{"compound": "TiP-type ZrAs", "space_group": "P63/mmc", "method": "r2SCAN", "calculated energy band gap [eV]": 0.00, "lab value": "band gap 0 eV (metallic, no gap)"}
{"compound": "Sr2CaZnGaAsO4", "space_group": "P4/nmm, no. 129", "method": "r2SCAN", "atomic volume [A^3/atom]": 15.5}
{"compound": "Ga2GeSe4", "space_group": "P-3m1", "system": "(0001) surface", "method": "r2SCAN+D4", "surface formation energy [J/m^2]": 0.12}
{"compound": "KAg2VS4", "space_group": "I-42m, no. 121", "method": "r2SCAN", "E_form [eV/atom]": -0.78}
{"compound": "W4CoNiB4", "space_group": "Pmmm, no. 47", "system": "(211) surface plane, spin polarisation off", "method": "r2SCAN", "surface formation energy [J/m^2]": 3.22}
{"compound": "Li8Ag24Po5", "space_group": "P-3", "system": "neutral Li vacancy", "method": "r2SCAN", "total magnetic moment change ΔM upon vacancy formation [μB]": 0.00}
{"compound": "SrZn11", "space_group": "I41/amd, no. 141", "system": "(301) surface plane", "method": "r2SCAN", "surface formation energy [J/m^2]": 1.16}
{"compound": "Cs2Na2SnSi11As10P2", "space_group": "P1, no. 1", "system": "(001) surface plane", "method": "r2SCAN", "remark": "may be polar", "surface formation energy [J/m^2]": 0.31}
{"compound": "BeGa2GeN4", "space_group": "Pmn21", "system": "(100) surface", "method": "r2SCAN", "surface formation energy [J/m^2]": 2.00}
{"compound": "NaCo3O6", "space_group": "Cmcm, no. 63", "system": "(001) surface plane", "method": "r2SCAN", "surface formation energy [J/m^2]": 0.45}
{"compound": "Na7Mg8CdOF23", "space_group": "Pm, no. 6", "method": "derived from HSE06, and from the study of self-trapping (r2SCAN+rVV10, with the carrier's self-interaction removed), with any spin-orbit correction", "calculated Eg (incl. any SOC shift) − STH level depth [eV]": 1.56}
{"compound": "2H-SiC", "method": "evGW0", "calculated energy band gap [eV]": 3.57, "lab value": "band gap 3.2 eV (2H)"}
{"compound": "CaTe2O7", "space_group": "P212121", "method": "r2SCAN", "E_form [eV/atom]": -1.48}
{"compound": "WSb11As12Te36", "space_group": "Pm, no. 6", "method": "r2SCAN+rVV10", "atomic volume [A^3/atom]": 31.1}
{"compound": "Li2MgNi3O8", "space_group": "P63mc", "method": "r2SCAN", "shear elastic modulus [GPa]": 72, "E [GPa]": 184}
{"compound": "La2Pd12P7", "space_group": "P-6, no. 174", "method": "r2SCAN+rVV10", "atomic volume [A^3/atom]": 15.9}
{"compound": "Be2SiC2", "space_group": "P-4m2, no. 115", "system": "H at an interstitial site (H_i)", "method": "r2SCAN, against HSE06's band edges", "formation energy of interstitial H⁺ with the Fermi level at the valence band maximum [eV]": 0.63}
{"compound": "Hf3TaTl2B6", "space_group": "P3m1, no. 156", "method": "r2SCAN", "atomic volume [A^3/atom]": 13.1}
{"compound": "Ca2AuN", "space_group": "R-3m", "method": "r2SCAN", "ρ_calc [g/cm^3]": 6.01, "ΔE vs. competing phases [meV per atom]": 17, "cohesive energy per atom [eV/atom]": 4.00}
{"compound": "InHf2S4", "space_group": "P2/m, no. 10", "system": "(001) surface plane", "method": "r2SCAN+rVV10", "work function [eV]": 3.42}
{"compound": "Mg3Pt6Ga2Sb", "space_group": "I4/mmm, no. 139", "method": "r2SCAN", "ρ_calc [g/cm^3]": 12.60, "ΔE vs. competing phases [meV per atom]": 56, "cohesive energy per atom [eV/atom]": 4.69, "DOS at EF [per eV per atom]": 0.26}
{"compound": "Cs2Mo3O10", "space_group": "C2/c, no. 15", "method": "r2SCAN", "ρ_calc [g/cm^3]": 4.05, "ΔE vs. competing phases [meV per atom]": -8, "cohesive energy per atom [eV/atom]": 5.33}
{"compound": "LiCuO2", "space_group": "P21/c", "method": "r2SCAN+U", "shear elastic modulus [GPa]": 57, "E [GPa]": 141}
{"compound": "ZrSiSb", "space_group": "I4/mmm", "system": "(001) surface", "method": "r2SCAN", "surface formation energy [J/m^2]": 0.99}